We ran PBE on MnCs5Se4 in I-4, tetragonal and found that its volume is 43.8 Å³/atom.
When CaTiO3 in R-3 is calculated with PBE, the volume is 12.4 Å³/atom. As measured, CaTiO3 (Pnma) has a volume of 11.18 Å³/atom (diffraction).
When vanadium aluminium carbide MAX phase in P6_3/mmc, hexagonal is calculated with r²SCAN, the volume is 11.8 Å³/atom.
When Fe4TiB8 in Imm2, orthorhombic is calculated with r²SCAN, the volume is 8.2 Å³/atom.
We ran HSEsol on La7K4Cl25 in Pm, monoclinic and found that its volume is 26.8 Å³/atom.
We ran r²SCAN on GaO(OH) in Cm and found that its volume is 8.3 Å³/atom. As measured, GaO(OH) (Pnma) has a volume of 8.19 Å³/atom (diffraction).
When TiUPaO6 in Pc, monoclinic is calculated with r²SCAN, the volume is 12.6 Å³/atom.
We ran r²SCAN on RbZnSb in P63/mmc and found that its volume is 33.6 Å³/atom.
We ran rev-vdW-DF2 on SnH4 (tin(IV) hydride) in Fd-3m, cubic and found that its volume is 11.5 Å³/atom.
When Nb2ZrN in P4/nmm, tetragonal is calculated with r²SCAN, the volume is 15.4 Å³/atom.
We ran r²SCAN on InMn4Y in F-43m, cubic and found that its volume is 18.4 Å³/atom.
We ran r2SCAN+rVV10 on ordered Hf0.5Ti0.5NCl in P2_1/m, monoclinic and found that its volume is 18.0 Å³/atom.
When BaBiTeS2 in P21/m is calculated with r2SCAN+rVV10, the volume is 29.7 Å³/atom.
We ran r2SCAN+rVV10 on GaHg3AsSCl4 in P6_3mc, hexagonal and found that its volume is 26.9 Å³/atom.
When MnLiGeF7 in P2, monoclinic is calculated with r2SCAN+rVV10, the volume is 11.2 Å³/atom.
When hexagonal Laves phase Fe2Hf is calculated with PBE, the volume is 14.2 Å³/atom.